DFT results

compound; symmetry; case; method; remark; result; observed
CdIr4; R-3m; (0001) biaxial strain, ε = +0.75%; r2SCAN; -; "unit-cell parameter a 2.785 Å; unit-cell edge length c 34.05 Å; theoretical density 19.19 g/cc; ⟨dNN⟩ 2.715 Å; minimum first-shell distance around Cd 2.785 Å; first-shell Cd bond distance (max.) 2.899 Å"; -
Al4Ga4Ni4Y; I4/mmm; -; PBE; -; magnetization M 0.00 μB per atom; -
Heusler Co2MnSi; Fm-3m; -; SevenNet-l3i5 (machine-learned potential); -; volume per atom 11.2 Å^3/atom; volume 11.09 Å³/atom (diffraction)
WTa2Ge6; C222; -; PET-MAD-S 1.6 (machine-learned potential); -; "G_VRH 111.8 GPa; VRH Young's modulus 268.9 GPa"; -
RuTiSr2O6; I4/m; -; LAK; doubtful: it includes the strain energy of another functional's geometry; E_form -2.85 eV atom⁻¹; -
alpha-PbF2; -; (001) biaxial strain, ε = +1.2%; PBE0@PBE; -; calculated minimum direct energy gap 6.556 eV; unstrained PbF2 (cubic, Fm-3m): band gap 5.0 eV
cubic HfO2; -; -; PBE; -; K0 252 GPa; HfO2 (PbCl2 type, Pnma): bulk modulus 340 GPa
Cs4As3Cl3; Cm; (001) biaxial strain, ε = +2%; PBEsol; -; volume per atom 41.5 Å^3/atom; -